First-principles data

## TaW2 (space group Fd-3m)
HSE06 results
bulk modulus: 279 GPa

## IrPt (space group I4_1/amd)
r2SCAN results
bulk modulus: 325 GPa
observed: Ir0.5Pt0.5 (fcc solid solution, Fm-3m): bulk modulus = 321 GPa (300 K, synchrotron XRD in diamond anvil cell)

## Mn2Mo (space group P6_3/mmc)
SevenNet-0 (machine-learned potential) results
bulk modulus: 228 GPa

## Ta3PdAu2 (space group P4/mmm)
PBEsol results
bulk modulus: 220 GPa

## ordered Mg0.25Zn0.75S0.75Te0.25 (space group P3m1)
PET-MAD-S 1.6+D3(BJ) (machine-learned potential) results
bulk modulus: 64 GPa

## RbCrTe2 (space group C2/c)
PET-OMat-S (machine-learned potential) results
bulk modulus: 10 GPa

## Cr2Ru (space group P-3m1)
MACE-MPA-0 (machine-learned potential) results
bulk modulus: 201 GPa

## Sc2RuRhCo4C2 (space group I4/mmm)
PET-OMat-S (machine-learned potential) results
bulk modulus: 205 GPa

## W2Ta2C3 (space group C2/m)
r2SCAN results
bulk modulus: 321 GPa

## NiCu3Al3 (space group R3m)
EAM (force field) results
remark: doubtful: it relaxed to a cell whose proportions differ from the given one's by over 8%
bulk modulus: 84 GPa

## RhC6N6H3 (space group P-31m)
PBEsol results
bulk modulus: 51 GPa

## NbMnIrAl (space group F-43m)
MACE-MPA-0 (machine-learned potential) results
bulk modulus: 181 GPa